## perovskite KNiF3
rVV10 results
polycrystalline shear modulus G: 41.2 GPa
aggregate Young's modulus: 106 GPa
ν (polycrystalline): 0.289
C11: 159 GPa
C12: 46.4 GPa
C13: 46.4 GPa
lab value: shear modulus 45.6 GPa (perovskite, 298 K, Hill average of measured single-crystal constants, ultrasonic pulse), Poisson's ratio 0.273 (perovskite, 298 K, Hill average of measured single-crystal constants, ultrasonic pulse)

## rocksalt LaS in No. 225
r2SCAN0 results
polycrystalline shear modulus G: 42.7 GPa
aggregate Young's modulus: 111 GPa
ν (polycrystalline): 0.293
C11: 206 GPa
C12: 30.5 GPa
C13: 30.5 GPa

## Ti2InC MAX phase
PBE+D3 results
polycrystalline shear modulus G: 107 GPa
aggregate Young's modulus: 257 GPa
ν (polycrystalline): 0.195
C11: 306 GPa
C12: 71.4 GPa
C13: 61.0 GPa

## InVO4 in No. 63
r2SCAN results
polycrystalline shear modulus G: 45.0 GPa
aggregate Young's modulus: 115 GPa
ν (polycrystalline): 0.281
C11: 215 GPa
C12: 68.5 GPa
C13: 78.7 GPa

## zincblende CdSe in No. 216
r2SCAN0 results
polycrystalline shear modulus G: 16.5 GPa
aggregate Young's modulus: 45.1 GPa
ν (polycrystalline): 0.362
C11: 67.0 GPa
C12: 48.2 GPa
C13: 48.2 GPa
lab value: CdSe (F-43m): Young's modulus 53 GPa (film, on GaSb (211)B substrate, nanoindentation); CdSe (P63mc): shear modulus 15 GPa (polycrystal, 298 K), Poisson's ratio 0.37

## scheelite-type CaMoO4 in I41/a
PBE results
polycrystalline shear modulus G: 33.8 GPa
aggregate Young's modulus: 87.8 GPa
ν (polycrystalline): 0.298
C11: 129 GPa
C12: 51.9 GPa
C13: 46.0 GPa
lab value: shear modulus 40 GPa, Young's modulus 103 GPa, Poisson's ratio 0.291 (293 K, Hill average from single-crystal elastic constants), C11 144.7 GPa (tetragonal, single crystal, 298 K), C12 66.4 GPa (single crystal), C13 44.6 GPa (single crystal)

## cubic perovskite TlMnCl3 in Pm-3m
B3LYP results
polycrystalline shear modulus G: 15.3 GPa
aggregate Young's modulus: 39.6 GPa
ν (polycrystalline): 0.297
C11: 52.7 GPa
C12: 22.4 GPa
C13: 22.4 GPa

## α-BiB3O6 in No. 5
PBE results
remark: it relaxed far from the starting structure
polycrystalline shear modulus G: 24.3 GPa
aggregate Young's modulus: 62.5 GPa
ν (polycrystalline): 0.285
C11: 158 GPa
C12: 67.4 GPa
C13: 59.0 GPa

## MnP-type NiSi in Pnma
r2SCAN results
polycrystalline shear modulus G: 92.0 GPa
aggregate Young's modulus: 236 GPa
ν (polycrystalline): 0.283
C11: 299 GPa
C12: 175 GPa
C13: 97.1 GPa
lab value: NiSi (Pnma): Young's modulus 132 GPa (average in polycrystalline thin film)

## cubic Fe3O4
LDA results
polycrystalline shear modulus G: 53.9 GPa
aggregate Young's modulus: 145 GPa
ν (polycrystalline): 0.348
C11: 216 GPa
C12: 131 GPa
C13: 131 GPa
lab value: shear modulus 60.3 GPa (magnetite, inverse spinel, single crystal, Voigt-Reuss-Hill average from single-crystal constants, GHz ultrasonic interferometry), Young's modulus 219 GPa (magnetite), Poisson's ratio 0.263 (cubic, 293 K, polycrystal average from single-crystal data), C11 273 GPa (magnetite, single crystal, 298 K), C12 106 GPa (magnetite, single crystal, 298 K)

## alpha-Mn2SiO4
vdW-DF-cx results
polycrystalline shear modulus G: 43.9 GPa
aggregate Young's modulus: 118 GPa
ν (polycrystalline): 0.340
C11: 149 GPa
C12: 89.9 GPa
C13: 83.8 GPa
lab value: shear modulus 54 GPa (olivine, single crystal, 298 K, isotropic average), Poisson's ratio 0.315 (300 K, isotropic aggregate average, from elastic constants)

## Ti2AlC MAX phase
r2SCAN results
polycrystalline shear modulus G: 124 GPa
aggregate Young's modulus: 290 GPa
ν (polycrystalline): 0.174
C11: 326 GPa
C12: 66.8 GPa
C13: 63.6 GPa
lab value: shear modulus 118 GPa, Young's modulus 277 GPa (MAX phase), Poisson's ratio 0.19

## PtAs2 in Pa-3
vdW-DF-cx results
polycrystalline shear modulus G: 90.4 GPa
aggregate Young's modulus: 226 GPa
ν (polycrystalline): 0.251
C11: 318 GPa
C12: 67.9 GPa
C13: 67.9 GPa

## cubic Sc2O3 in No. 206
revTPSS results
polycrystalline shear modulus G: 81.7 GPa
aggregate Young's modulus: 212 GPa
ν (polycrystalline): 0.297
C11: 272 GPa
C12: 125 GPa
C13: 125 GPa
lab value: shear modulus 90.52 GPa (sonic resonance), Young's modulus 225 GPa (ceramic), Poisson's ratio 0.288 (polycrystal, 99.8% dense, ultrasonic pulse-echo)

## BaMnF4 in Cmc21
rVV10 results
polycrystalline shear modulus G: 20.6 GPa
aggregate Young's modulus: 54.9 GPa
ν (polycrystalline): 0.335
C11: 136 GPa
C12: 43.1 GPa
C13: 59.6 GPa

## perovskite KCoF3
LDA results
polycrystalline shear modulus G: 40.0 GPa
aggregate Young's modulus: 106 GPa
ν (polycrystalline): 0.325
C11: 178 GPa
C12: 62.6 GPa
C13: 62.6 GPa
lab value: shear modulus 36.84 GPa (perovskite, 298 K, Hill average of measured single-crystal constants, ultrasonic pulse), Poisson's ratio 0.294 (perovskite, 298 K, Hill average of measured single-crystal constants, ultrasonic pulse)